{"compound": "HfNiSi", "space_group": "F-43m", "system": "temperature: 300", "method": "r2SCAN", "lattice thermal conductivity in its best direction at 300 K by the Boltzmann equation in r2SCAN [W/(m K)]": 29.96, "mean lattice thermal conductivity with one isotope of each element at 300 K by the Boltzmann equation in r2SCAN [W/(m K)]": 30.42, "share of the heat-carrying phonons' scattering that is by four-phonon collisions at 300 K by the Boltzmann equation in r2SCAN [%]": 3.5, "free path beyond which half of the heat is carried at 300 K by the Boltzmann equation in r2SCAN [nm]": 462.2, "lattice thermal conductivity along a at 300 K by the Boltzmann equation in r2SCAN [W/(m K)]": 29.96, "lattice thermal conductivity along b at 300 K by the Boltzmann equation in r2SCAN [W/(m K)]": 29.96}
{"compound": "Zn₃GaSbTe₃", "space_group": "No. 25", "system": "temperature: 300, grain: 50", "method": "r²SCAN+rVV10", "lattice thermal conductivity in its best direction at 300 K by the Boltzmann equation in r2SCAN [W/(m K)]": 14.31, "mean lattice thermal conductivity with one isotope of each element at 300 K by the Boltzmann equation in r2SCAN [W/(m K)]": 13.56, "share of the heat-carrying phonons' scattering that is by four-phonon collisions at 300 K by the Boltzmann equation in r2SCAN [%]": 15.2, "free path beyond which half of the heat is carried at 300 K by the Boltzmann equation in r2SCAN [nm]": 239.2, "lattice thermal conductivity along a at 300 K by the Boltzmann equation in r2SCAN [W/(m K)]": 14.31, "lattice thermal conductivity along b at 300 K by the Boltzmann equation in r2SCAN [W/(m K)]": 13.18}
{"compound": "Cs₂GeO₃", "space_group": "No. 12", "system": "temperature: 300", "method": "r2SCAN", "lattice thermal conductivity in its best direction at 300 K by the Boltzmann equation in r2SCAN [W/(m K)]": 0.81, "mean lattice thermal conductivity with one isotope of each element at 300 K by the Boltzmann equation in r2SCAN [W/(m K)]": 0.71, "share of the heat-carrying phonons' scattering that is by four-phonon collisions at 300 K by the Boltzmann equation in r2SCAN [%]": 29.0, "free path beyond which half of the heat is carried at 300 K by the Boltzmann equation in r2SCAN [nm]": 5.2, "lattice thermal conductivity along a at 300 K by the Boltzmann equation in r2SCAN [W/(m K)]": 0.77, "lattice thermal conductivity along b at 300 K by the Boltzmann equation in r2SCAN [W/(m K)]": 0.62}
{"compound": "SnGe₂O₆", "space_group": "No. 136", "system": "temperature: 300", "method": "r2SCAN", "lattice thermal conductivity in its best direction at 300 K by the Boltzmann equation in r2SCAN [W/(m K)]": 27.91, "mean lattice thermal conductivity with one isotope of each element at 300 K by the Boltzmann equation in r2SCAN [W/(m K)]": 25.54, "share of the heat-carrying phonons' scattering that is by four-phonon collisions at 300 K by the Boltzmann equation in r2SCAN [%]": 2.5, "free path beyond which half of the heat is carried at 300 K by the Boltzmann equation in r2SCAN [nm]": 63.6, "lattice thermal conductivity along a at 300 K by the Boltzmann equation in r2SCAN [W/(m K)]": 22.70, "lattice thermal conductivity along b at 300 K by the Boltzmann equation in r2SCAN [W/(m K)]": 22.70}
{"compound": "CoAl5Te3O18", "space_group": "Cmm2", "system": "temperature: 300", "method": "r2SCAN", "lattice thermal conductivity in its best direction at 300 K by the Boltzmann equation in r2SCAN [W/(m K)]": 29.26, "mean lattice thermal conductivity with one isotope of each element at 300 K by the Boltzmann equation in r2SCAN [W/(m K)]": 29.43, "share of the heat-carrying phonons' scattering that is by four-phonon collisions at 300 K by the Boltzmann equation in r2SCAN [%]": 1.6, "free path beyond which half of the heat is carried at 300 K by the Boltzmann equation in r2SCAN [nm]": 115.4, "lattice thermal conductivity along a at 300 K by the Boltzmann equation in r2SCAN [W/(m K)]": 29.17, "lattice thermal conductivity along b at 300 K by the Boltzmann equation in r2SCAN [W/(m K)]": 27.16}
{"compound": "ZnGeO₃", "space_group": "No. 29", "system": "temperature: 300", "method": "r2SCAN", "lattice thermal conductivity in its best direction at 300 K by the Boltzmann equation in r2SCAN [W/(m K)]": 5.44, "mean lattice thermal conductivity with one isotope of each element at 300 K by the Boltzmann equation in r2SCAN [W/(m K)]": 5.42, "share of the heat-carrying phonons' scattering that is by four-phonon collisions at 300 K by the Boltzmann equation in r2SCAN [%]": 6.7, "free path beyond which half of the heat is carried at 300 K by the Boltzmann equation in r2SCAN [nm]": 45.7, "lattice thermal conductivity along a at 300 K by the Boltzmann equation in r2SCAN [W/(m K)]": 5.30, "lattice thermal conductivity along b at 300 K by the Boltzmann equation in r2SCAN [W/(m K)]": 5.44}
{"compound": "Mg₂W₃O₈", "space_group": "No. 8", "method": "r2SCAN", "lattice thermal conductivity in its best direction at 300 K by the Boltzmann equation in r2SCAN [W/(m K)]": 19.37}
{"compound": "Sn₂As₃P", "space_group": "No. 55", "method": "r²SCAN+rVV10", "lattice thermal conductivity in its best direction at 300 K by the Boltzmann equation in r2SCAN [W/(m K)]": 17.94}
{"compound": "Ga₂SiTe", "space_group": "No. 122", "system": "temperature: 300", "method": "r²SCAN+rVV10", "lattice thermal conductivity in its best direction at 300 K by the Boltzmann equation in r2SCAN [W/(m K)]": 12.71, "mean lattice thermal conductivity with one isotope of each element at 300 K by the Boltzmann equation in r2SCAN [W/(m K)]": 12.57, "share of the heat-carrying phonons' scattering that is by four-phonon collisions at 300 K by the Boltzmann equation in r2SCAN [%]": 10.3, "free path beyond which half of the heat is carried at 300 K by the Boltzmann equation in r2SCAN [nm]": 158.6, "lattice thermal conductivity along a at 300 K by the Boltzmann equation in r2SCAN [W/(m K)]": 12.71, "lattice thermal conductivity along b at 300 K by the Boltzmann equation in r2SCAN [W/(m K)]": 12.71}
{"compound": "MnGe2O6", "space_group": "Pnnm", "system": "temperature: 300, grain: 20", "method": "r2SCAN", "remark": "without scattering by spins", "lattice thermal conductivity in its best direction at 300 K by the Boltzmann equation in r2SCAN [W/(m K)]": 54.87, "mean lattice thermal conductivity with one isotope of each element at 300 K by the Boltzmann equation in r2SCAN [W/(m K)]": 37.57, "lattice thermal conductivity along a at 300 K by the Boltzmann equation in r2SCAN [W/(m K)]": 24.11, "lattice thermal conductivity along b at 300 K by the Boltzmann equation in r2SCAN [W/(m K)]": 29.52, "lattice thermal conductivity along c at 300 K by the Boltzmann equation in r2SCAN [W/(m K)]": 54.87}
{"compound": "chalcopyrite ZnGeAs2", "space_group": "I-42d", "method": "r2SCAN", "lattice thermal conductivity in its best direction at 300 K by the Boltzmann equation in r2SCAN [W/(m K)]": 20.06, "rise in the lattice thermal conductivity in r2SCAN at 300 K with one isotope of each element [%]": 3.1}
{"compound": "chalcopyrite BeGeN₂", "system": "temperature: 300", "method": "r2SCAN", "lattice thermal conductivity in its best direction at 300 K by the Boltzmann equation in r2SCAN [W/(m K)]": 88.35, "mean lattice thermal conductivity with one isotope of each element at 300 K by the Boltzmann equation in r2SCAN [W/(m K)]": 95.45, "share of the heat-carrying phonons' scattering that is by four-phonon collisions at 300 K by the Boltzmann equation in r2SCAN [%]": 1.2, "free path beyond which half of the heat is carried at 300 K by the Boltzmann equation in r2SCAN [nm]": 257.3, "lattice thermal conductivity along a at 300 K by the Boltzmann equation in r2SCAN [W/(m K)]": 74.29, "lattice thermal conductivity along b at 300 K by the Boltzmann equation in r2SCAN [W/(m K)]": 74.29}
{"compound": "Cu₃TaTe₃Se", "space_group": "No. 160", "system": "temperature: 300", "method": "r2SCAN", "lattice thermal conductivity in its best direction at 300 K by the Boltzmann equation in r2SCAN [W/(m K)]": 4.22, "mean lattice thermal conductivity with one isotope of each element at 300 K by the Boltzmann equation in r2SCAN [W/(m K)]": 4.25, "share of the heat-carrying phonons' scattering that is by four-phonon collisions at 300 K by the Boltzmann equation in r2SCAN [%]": 7.5, "free path beyond which half of the heat is carried at 300 K by the Boltzmann equation in r2SCAN [nm]": 68.9, "lattice thermal conductivity along a at 300 K by the Boltzmann equation in r2SCAN [W/(m K)]": 4.20, "lattice thermal conductivity along b at 300 K by the Boltzmann equation in r2SCAN [W/(m K)]": 4.20}
{"compound": "MnPt₃O₈", "space_group": "No. 166", "system": "temperature: 300", "method": "r2SCAN", "remark": "without scattering by spins", "lattice thermal conductivity in its best direction at 300 K by the Boltzmann equation in r2SCAN [W/(m K)]": 85.40, "mean lattice thermal conductivity with one isotope of each element at 300 K by the Boltzmann equation in r2SCAN [W/(m K)]": 77.77, "lattice thermal conductivity along a at 300 K by the Boltzmann equation in r2SCAN [W/(m K)]": 85.40, "lattice thermal conductivity along b at 300 K by the Boltzmann equation in r2SCAN [W/(m K)]": 85.40, "lattice thermal conductivity along c at 300 K by the Boltzmann equation in r2SCAN [W/(m K)]": 56.87}
{"compound": "ScSb₃Te₆", "space_group": "No. 166", "method": "r²SCAN+rVV10", "lattice thermal conductivity in its best direction at 300 K by the Boltzmann equation in r2SCAN [W/(m K)]": 1.89}
{"compound": "PbSn₂GeTe₄", "space_group": "No. 6", "method": "r²SCAN+rVV10", "lattice thermal conductivity in its best direction at 300 K by the Boltzmann equation in r2SCAN [W/(m K)]": 1.61}
{"compound": "tungstenite (WS₂)", "space_group": "No. 194", "system": "temperature: 300", "expt.": "thermal conductivity 124 W/(m K) (in the basal plane, 295 K)", "method": "r²SCAN+rVV10", "lattice thermal conductivity in its best direction at 300 K by the Boltzmann equation in r2SCAN [W/(m K)]": 201.76, "mean lattice thermal conductivity with one isotope of each element at 300 K by the Boltzmann equation in r2SCAN [W/(m K)]": 185.79, "share of the heat-carrying phonons' scattering that is by four-phonon collisions at 300 K by the Boltzmann equation in r2SCAN [%]": 4.4, "free path beyond which half of the heat is carried at 300 K by the Boltzmann equation in r2SCAN [nm]": 371.0, "lattice thermal conductivity along a at 300 K by the Boltzmann equation in r2SCAN [W/(m K)]": 201.76, "lattice thermal conductivity along b at 300 K by the Boltzmann equation in r2SCAN [W/(m K)]": 201.76}
{"compound": "CdZnSbAs", "space_group": "No. 14", "method": "r2SCAN", "lattice thermal conductivity in its best direction at 300 K by the Boltzmann equation in r2SCAN [W/(m K)]": 1.46}
{"compound": "chalcopyrite BeSiN₂", "space_group": "No. 122", "system": "temperature: 300", "method": "r2SCAN", "lattice thermal conductivity in its best direction at 300 K by the Boltzmann equation in r2SCAN [W/(m K)]": 204.60, "mean lattice thermal conductivity with one isotope of each element at 300 K by the Boltzmann equation in r2SCAN [W/(m K)]": 187.08, "share of the heat-carrying phonons' scattering that is by four-phonon collisions at 300 K by the Boltzmann equation in r2SCAN [%]": 2.2, "free path beyond which half of the heat is carried at 300 K by the Boltzmann equation in r2SCAN [nm]": 178.8, "lattice thermal conductivity along a at 300 K by the Boltzmann equation in r2SCAN [W/(m K)]": 166.25, "lattice thermal conductivity along b at 300 K by the Boltzmann equation in r2SCAN [W/(m K)]": 166.25}
{"compound": "RuP₄", "space_group": "No. 92", "system": "temperature: 300", "method": "r2SCAN", "lattice thermal conductivity in its best direction at 300 K by the Boltzmann equation in r2SCAN [W/(m K)]": 16.15, "mean lattice thermal conductivity with one isotope of each element at 300 K by the Boltzmann equation in r2SCAN [W/(m K)]": 16.38, "share of the heat-carrying phonons' scattering that is by four-phonon collisions at 300 K by the Boltzmann equation in r2SCAN [%]": 3.4, "free path beyond which half of the heat is carried at 300 K by the Boltzmann equation in r2SCAN [nm]": 87.7, "lattice thermal conductivity along a at 300 K by the Boltzmann equation in r2SCAN [W/(m K)]": 16.15, "lattice thermal conductivity along b at 300 K by the Boltzmann equation in r2SCAN [W/(m K)]": 16.15}
{"compound": "NaVMo₂Se₆", "space_group": "No. 193", "system": "temperature: 300", "method": "r2SCAN", "lattice thermal conductivity in its best direction at 300 K by the Boltzmann equation in r2SCAN [W/(m K)]": 9.60, "mean lattice thermal conductivity with one isotope of each element at 300 K by the Boltzmann equation in r2SCAN [W/(m K)]": 6.69, "share of the heat-carrying phonons' scattering that is by four-phonon collisions at 300 K by the Boltzmann equation in r2SCAN [%]": 11.6, "free path beyond which half of the heat is carried at 300 K by the Boltzmann equation in r2SCAN [nm]": 44.4, "lattice thermal conductivity along a at 300 K by the Boltzmann equation in r2SCAN [W/(m K)]": 9.60, "lattice thermal conductivity along b at 300 K by the Boltzmann equation in r2SCAN [W/(m K)]": 9.60}
{"compound": "3C-SiC", "space_group": "F-43m", "system": "temperature: 300, grain: 20", "expt.": "thermal conductivity 4.9 W/(cm K) (β)", "method": "r2SCAN", "lattice thermal conductivity in its best direction at 300 K by the Boltzmann equation in r2SCAN [W/(m K)]": 491.65, "mean lattice thermal conductivity with one isotope of each element at 300 K by the Boltzmann equation in r2SCAN [W/(m K)]": 571.85, "share of the heat-carrying phonons' scattering that is by four-phonon collisions at 300 K by the Boltzmann equation in r2SCAN [%]": 1.0, "free path beyond which half of the heat is carried at 300 K by the Boltzmann equation in r2SCAN [nm]": 516.0, "lattice thermal conductivity along a at 300 K by the Boltzmann equation in r2SCAN [W/(m K)]": 491.65, "lattice thermal conductivity along b at 300 K by the Boltzmann equation in r2SCAN [W/(m K)]": 491.65}
{"compound": "Rb₂HgZn₂GeTe₆", "space_group": "No. 15", "system": "temperature: 300", "method": "r2SCAN", "lattice thermal conductivity in its best direction at 300 K by the Boltzmann equation in r2SCAN [W/(m K)]": 0.34, "mean lattice thermal conductivity with one isotope of each element at 300 K by the Boltzmann equation in r2SCAN [W/(m K)]": 0.29, "share of the heat-carrying phonons' scattering that is by four-phonon collisions at 300 K by the Boltzmann equation in r2SCAN [%]": 20.1, "free path beyond which half of the heat is carried at 300 K by the Boltzmann equation in r2SCAN [nm]": 15.2, "lattice thermal conductivity along a at 300 K by the Boltzmann equation in r2SCAN [W/(m K)]": 0.34, "lattice thermal conductivity along b at 300 K by the Boltzmann equation in r2SCAN [W/(m K)]": 0.33}
{"compound": "Be₃TeSe₂", "space_group": "No. 9", "system": "temperature: 300, grain: 20", "method": "r²SCAN+rVV10", "lattice thermal conductivity in its best direction at 300 K by the Boltzmann equation in r2SCAN [W/(m K)]": 44.48, "mean lattice thermal conductivity with one isotope of each element at 300 K by the Boltzmann equation in r2SCAN [W/(m K)]": 64.29, "share of the heat-carrying phonons' scattering that is by four-phonon collisions at 300 K by the Boltzmann equation in r2SCAN [%]": 5.5, "free path beyond which half of the heat is carried at 300 K by the Boltzmann equation in r2SCAN [nm]": 219.5, "lattice thermal conductivity along a at 300 K by the Boltzmann equation in r2SCAN [W/(m K)]": 43.18, "lattice thermal conductivity along b at 300 K by the Boltzmann equation in r2SCAN [W/(m K)]": 38.77}